Calculated properties

Crystal, Symmetry, System, Theory, Bulk modulus [GPa], lab value
tetragonal ordered HfGe0.5Si0.5O4, "I-4m2, no. 119", on the lattice of Hf2SnSiO8, PBEsol, 167, -
rhombohedral F4 Na1 Sb1, "R-3m, no. 166", -, LDA, 63, -
tetragonal MgO (magnesium oxide), "P42/mnm, no. 136", -, PBEsol, 110, "MgO (Fm-3m): bulk modulus 163 GPa (300 K, adiabatic)"
rhombohedral ordered In0.5Ga0.5SnO3, "R3, no. 146", -, SevenNet-0 (machine-learned potential), 140, -
rhombohedral C1 Ga2 S1, "R3m, no. 160", -, MACE-MPA-0 (machine-learned potential), 75, -
orthorhombic CaCl2, "Pnnm, no. 58", -, PBEsol, 22, -
orthorhombic ordered Ge0.3Si0.7, "Imm2, no. 44", -, Tersoff (force field), 91, -
monoclinic Ge1 In2 O7 Si1, "Cm, no. 8", -, PBEsol, 130, -
tetragonal ordered Zn0.5Hg0.5S, "P-4m2, no. 115", -, SevenNet-0 (machine-learned potential), 56, -
rhombohedral Pt3CoAl4 intermetallic, "R3, no. 146", -, PET-OMat-S (machine-learned potential), 175, -
cubic Cs2PbCuBr6 (cesium lead copper bromide), "Fm-3m, no. 225", -, PET-OMat-S (machine-learned potential), 24, -
monoclinic C1 Mo1 N1 Ti1, "Pm, no. 6", -, MACE-MPA-0 (machine-learned potential), 240, -
trigonal Se, "P3221, no. 154", -, PBE, 9, "bulk modulus 9.1 GPa (hexagonal, 298 K)"
orthorhombic La2Ag3Ni3Al4 intermetallic, "Amm2, no. 38", -, MACE-MPA-0 (machine-learned potential), 87, -
monoclinic F2 N2 Sn1 V1, "Pm, no. 6", -, PET-OMat-S (machine-learned potential), 163, -
rhombohedral ordered Sc0.75In0.25N, "R-3m, no. 166", -, PBE, 189, -
cubic ThPt3 intermetallic, "Pm-3m, no. 221", -, SevenNet-0 (machine-learned potential), 176, -
cubic TaMnRhAl intermetallic, "F-43m, no. 216", on the lattice of TaMnCoAl, PBE, 301, -
Sr2Pd5Cd5, P-6m2, -, PBEsol, 85, -
HfTa3O8, C2/m, -, PET-OMat-S (machine-learned potential), 236, -
face-centered cubic Ag, -, -, PET-MAD-S 1.6 (machine-learned potential), 84, bulk modulus 102 GPa
skutterudite IrP3, -, -, PET-OMat-S (machine-learned potential), 171, -
cubic WC (tungsten carbide), "Fm-3m, no. 225", -, PBEsol, 392, WC (P-6m2): bulk modulus 384 GPa (multi-anvil XRD equation of state)
Sc2CN, P4/mmm, -, PET-MAD-S 1.6 (machine-learned potential), 169, -